With PBEsol, we obtain for InCrO2 in R-3m an atomic volume of 12.6 Å^3/atom. Calculations on SrCdH2O2F2 in Pm, no. 6 with PBEsol yield an atomic volume of 12.7 Å^3/atom. With PBEsol, we obtain for Mn3Ni2 in P4/mmm, no. 123 (remark: doubtful) an atomic volume of 11.6 Å^3/atom. With HSE06, we obtain for Mg2Hg3Zn3Se8 in P3m1 an atomic volume of 26.3 Å^3/atom. Calculations on B2 NiMn in Pm-3m (+4.5% uniaxial strain along [111]) with HSE06 yield an atomic volume of 13.4 Å^3/atom. Experimentally, unstrained NiMn (Pm-3m) has a volume of 13.23 Å³/atom (diffraction). Calculations on LaBiO2Se in P21/m, no. 11 (-3% uniaxial strain along [001]) with MACE-MPA-0 (machine-learned potential) yield an atomic volume of 21.2 Å^3/atom. With PBEsol, we obtain for ScAlN2 in P3m1, no. 156 an atomic volume of 12.3 Å^3/atom. Calculations on Cs2KSbF6 in Fm-3m, no. 225 with PBEsol yield an atomic volume of 21.1 Å^3/atom. Calculations on Ti2Mo2Ru in I4/mmm, no. 139 with PBEsol yield an atomic volume of 14.8 Å^3/atom. With SevenNet-l3i5 (machine-learned potential), we obtain for Rb2PdF6 in P-3m1 (at 5 GPa) an atomic volume of 15.0 Å^3/atom. As measured, Rb2PdF6 (Fm-3m) at ambient pressure has a volume of 17.48 Å³/atom (diffraction). With r2SCAN, we obtain for BaZrN2 in I-42d, no. 122 an atomic volume of 19.4 Å^3/atom. With r2SCAN, we obtain for Ga3AlN3As in Pm an atomic volume of 13.6 Å^3/atom. Calculations on CuAl in Pm-3m (+0.8% biaxial strain in the (001) plane) with r2SCAN (remark: doubtful: the k-mesh, or the interpolation on it, may be too coarse) yield an atomic volume of 12.8 Å^3/atom. In experiments on unstrained CuAl (C2/m), the volume is 14.03 Å³/atom (diffraction). Calculations on Zn3Pt6CoNi2 in C2/m with HSE06 (remark: doubtful) yield an atomic volume of 14.0 Å^3/atom. Calculations on Ca2ZnCd3Ga2Al2 in C2, no. 5 with WC yield an atomic volume of 21.0 Å^3/atom. Calculations on NbTiSi in I4/mmm with PBEsol yield an atomic volume of 15.4 Å^3/atom.